- P4S3I2 (P-1): r2SCAN+rVV10 mean atomic volume 28.9 Å^3/atom [measured: volume 28.89 Å³/atom (180 K, diffraction)]
- Ca<sub>2</sub>Rh<sub>3</sub>PdGe<sub>4</sub> (calcium rhodium palladium germanide) (P-4m2, No. 115): DFT-r2SCAN DOS(E<sub>F</sub>) 0.62 per eV per atom
- Ba<sub>3</sub>MnSn<sub>2</sub>O<sub>9</sub> (barium manganese tin oxide) (P-3m1, No. 164): r2SCAN+U mean atomic volume 13.3 Å^3/atom
- Nb<sub>4</sub>MoS<sub>8</sub> (niobium molybdenum sulfide) (P6<sub>3</sub>/mmc, No. 194): DFT-r2SCAN largest spin magnetic moment in an atom-centered sphere 1.49 μB, energy difference E<sub>non</sub>-AM − E<sub>AM</sub> between the most stable non-altermagnetic and altermagnetic orders -40 meV per magnetic atom
- Y<sub>5</sub>Ni<sub>2</sub>Bi intermetallic (I4/mcm, No. 140): DFT-r2SCAN interband ε<sub>2</sub> at 3 eV 11, interband ε<sub>2</sub> at 5 eV 7.1
- Sc<sub>2</sub>GeS (R-3m, No. 166): DFT-r2SCAN avg. Im ε<sub>inter</sub> for λ from 800 to 2500 nm 16
- IrTe<sub>6</sub>Br<sub>3</sub> (R-3c, No. 167), iridium-193 Mössbauer spectra: r2SCAN+rVV10 chemical isomer shift of Ir relative to iridium metal -0.94 mm/s
- EuRu<sub>2</sub>P<sub>2</sub> (europium ruthenium phosphide) (I4/mmm, No. 139): DFT-r2SCAN N_5d(E<sub>F</sub>) of Eu in states/(eV·Eu atom) 0.24, N_4f(E<sub>F</sub>) of Eu in states/(eV·Eu atom) 0.53, N_4d(E<sub>F</sub>) of Ru in states/(eV·Ru atom) 0.37, N_3p(E<sub>F</sub>) of P in states/(eV·P atom) 0.21
- C22H24N2O6S (P1): r2SCAN+rVV10 shifted to the HSE06 gap real part of the refractive index at 589 nm with the electric field 34° off the a axis 1.58, index of refraction at 589 nm along a principal axis tilted 50° from b 1.83, index of refraction at 589 nm along a principal axis tilted 41° from b 1.87
- Nb14FeIr (P4/mmm): DFT-r2SCAN ⟨q<sub>Bader</sub>⟩(Nb) 0.19 e, ⟨q<sub>Bader</sub>⟩(Fe) -0.70 e, ⟨q<sub>Bader</sub>⟩(Ir) -1.95 e
- Li<sub>2</sub>TlGaSe<sub>4</sub> (lithium thallium gallium selenide) (I-4, No. 82): r2SCAN+rVV10 energy above hull (E<sub>hull</sub>) 0.0 meV per atom, atomization energy per atom 3.31 eV/atom, density 5.04 g/cc, E<sub>form</sub> (SOC) -0.878 eV/atom
- In<sub>2</sub>Sn<sub>2</sub>S<sub>5</sub> (indium tin sulfide) (C2/m, No. 12): r2SCAN with spin–orbit coupling hole-band spin splitting 0.00 meV, valence-band spin-splitting constant 0.00 eV Å, conduction band spin-splitting energy 0.00 meV, spin-splitting coefficient α<sub>CB</sub> 0.00 eV Å